According to PET-OMAD-S (machine-learned potential), ordered Ga0.5Al0.5N (space group No. 156) (P3m1 ordering, 38% unlike pairs) has an energy relative to the P3m1 order with 25% unlike pairs of -0.017 meV/atom.

At the GGA-PBE level, AuTlSeTe (space group P3m1) (at 2 GPa) shows a mean Fermi velocity of 2.671 10⁵ m/s.

At the r2SCAN meta-GGA level, SrAl2TiO6 (space group I-42m) (remark: without LO-TO splitting) shows a top optical phonon of 808 cm⁻¹.

At the optB86b-vdW level, V3PdCd8 (space group No. 123) (remark: not the ground state; doubtful: it includes the strain energy of another functional's geometry) shows an energy of formation of 0.20 eV per atom.

At the GGA-PBE level, InN (space group F-43m) shows a density of 6.637 g/cm³, a mean distance to the nearest neighbour of 2.187 Å, a lattice constant a of 5.052 Å and a shortest distance from In to another atom of 2.187 Å. Experimentally, InN (F-43m) has a density of 6.97 g/cm³ (cubic, X-ray) and a = 4.98 Å (cubic, 300 K).

At the r2SCAN meta-GGA level, CuAl4 (space group No. 68) (pressurized to 5 GPa) shows a density of states within about 0.2 eV of the Fermi level of 0.287 states/eV per atom.

According to PET-OMat-S (machine-learned potential), CrMoO6 (space group Pmm2) has a lowest optical phonon at the zone centre (negative if imaginary) of -399.6 cm⁻¹.

At the GGA-PBEsol level, KNi2Se2 (space group I4/mmm) shows a volume of 19.3 Å³ per atom. Experiment gives it a volume of 20.49 Å³/atom (300 K, diffraction).

At the PBE+D3(BJ) level, Sn3SSe5 (space group No. 146) shows an energy of formation of -0.39 eV per atom.

At the r2SCAN meta-GGA level, NiCu (space group P-6m2) (on the lattice of NiPt) (remark: doubtful) shows a density of states within about 0.2 eV of the Fermi level of 0.989 states/eV per atom and a spin polarisation near the Fermi level of -61.77 %.

At the GGA-PBEsol level, Ga3AlP3Sb (space group P3m1) (+3% biaxial strain in the (10-10) plane) shows a volume of 23.1 Å³ per atom.

According to GGA-PBE, SrMn2O4 (space group No. 15) (ε_[100] = +1%, uniaxial) has a largest spin moment on one atom of 2.951 μB, an energy relative to the unstrained cell of 0.219 meV/atom and a uniaxial stress, positive in tension of 0.569 GPa.

According to AM05, CuPt-ordered InP0.5As0.5 (remark: doubtful: the gap is so narrow that the bands may be crossed or inverted) has a calculated smallest direct gap of 0.025 eV.

According to MACE-MPA-0 (machine-learned potential), HfGe2Si3N8 (space group C2) (-3% biaxial strain in the (001) plane) has a volume of 10.7 Å³ per atom.

At the r2SCAN meta-GGA level, AgCuPdSn (space group No. 6) (biaxially strained by +2.4% in the (100) plane) shows a lattice constant a of 4.879 Å, a lattice constant b of 4.629 Å, a lattice constant c of 5.876 Å, a density of 9.924 g/cm³, a mean distance to the nearest neighbour of 2.764 Å and a shortest distance from Cu to its first shell of neighbours of 2.740 Å.

At the GGA-PBE level, MnCoB2 (space group No. 31) (+1.6% [100] uniaxial strain, lateral dimensions fixed) shows a density of states within about 0.2 eV of the Fermi level of 0.500 states/eV per atom, a spin polarisation near the Fermi level of -48.91 %, a largest spin moment on one atom of 1.802 μB, an energy relative to the unstrained cell of 2.944 meV/atom and a uniaxial stress, positive in tension of 7.440 GPa.

At the GGA-PBE level, LaYFe2O6 (space group No. 123) shows a lattice constant a of 5.413 Å, a lattice constant c of 3.815 Å, a density of 6.471 g/cm³ and a mean distance to the nearest neighbour of 2.066 Å.

At the GGA-PBEsol level, Al3PAsSb (space group No. 156) (+2.25% shear deformation between [0001] and [11-20]) shows an energy relative to the unstrained cell of 1.194 meV/atom and a shear stress of 0.707 GPa.

At the GGA-PBE level, ScGe2InTe5 (space group No. 156) (biaxially strained by +0.5% in the (0001) plane) (remark: doubtful: it includes the strain energy of another functional's geometry) shows an energy relative to the unstrained cell of 1.183 meV/atom.

At the GGA-PBEsol level, Ag5Au3Sb4 (space group Pmm2) (on the lattice of Ag5In3Sb4) shows a mean distance to the nearest neighbour of 2.958 Å and a mean distance from the Au site to its first shell of neighbours of 3.087 Å.

At the DFT-LDA level, ordered Ta0.5Nb0.5C (space group No. 187) (-2.4% (0001) biaxial strain, out-of-plane dimension fixed) (remark: without LO-TO splitting) shows a top optical phonon of 748 cm⁻¹.

According to GGA-PBEsol, ZnCdV2O7 (space group No. 12) (C2 ordering, 67% unlike pairs) has a volume of 12.9 Å³ per atom.

At the PBEsol+D3 level, ordered AlAs0.5Sb0.5 (space group No. 156) (remark: without LO-TO splitting) shows a top optical phonon of 363 cm⁻¹.

At the PET-OMat-S (machine-learned potential) level, Hf2TiNbN4 (space group No. 47) shows a lowest optical phonon at the zone centre (negative if imaginary) of 97.42 cm⁻¹.

According to PBE+D3(BJ), TaWMo2Se8 (space group No. 25) (+2.25% shear deformation between [100] and [001]) (remark: doubtful) has a density of states within about 0.4 eV of the Fermi level of 0.274 states/eV per atom.

At the DFT-LDA level, hcp Ag (biaxially strained by -2% in the (0001) plane) shows a lattice constant a of 2.778 Å, a lattice constant c of 4.713 Å, a density of 11.38 g/cm³, a mean distance to the nearest neighbour of 2.778 Å, a shortest distance from Ag to its first shell of neighbours of 2.778 Å and a longest distance from Ag to its first shell of neighbours of 2.850 Å. When unstrained Ag (Fm-3m) is measured, the density is 10.5 g/cm³ (bulk). When unstrained Ag (P63/mmc) is measured, a = 2.93, c = 4.79 Å (diffraction).

According to DFT-LDA, NbTiS4 (space group P-3m1) has an energy of formation of -1.54 eV per atom.

According to DFT-LDA, Ti2NbN3 (space group No. 12) (C2/m ordering, 44% unlike pairs) has a calculated band gap of 0.00 eV.

At the PET-OMAD-S (machine-learned potential) level, β-HGaO2 shows a volume of 7.9 Å³ per atom. When HGaO2 (Pnma) is measured, the volume is 8.19 Å³/atom (diffraction).

At the PBE+rVV10L level, Fe3CoB2 (space group No. 42) shows a calculated band gap of 0.00 eV.

At the PET-OMAD-S (machine-learned potential) level, L12 Ni3Ge (space group Pm-3m) (at 6 GPa) (remark: without LO-TO splitting) shows a top optical phonon of 309 cm⁻¹.

At the DFT-LDA level, Pd (space group No. 225) shows an elastic constant C44 of 84.36 GPa, a Poisson's ratio (Hill average) of 0.390, a longitudinal speed of sound in a polycrystal of 4.925 km/s, a transverse speed of sound in a polycrystal of 2.089 km/s and an elastic Debye temperature of 290.7 K. As measured, it has a C44 of 71.37 GPa (single crystal, 293 K, ultrasonic), a Poisson's ratio of 0.39 (fcc, 298 K, annealed), a longitudinal speed of sound of 4540 m/s (fcc, 293 K), a transverse speed of sound of 1.958 km/s (298 K, quasi-isotropic) and a Debye temperature of 274 K (compiled low-temperature limit).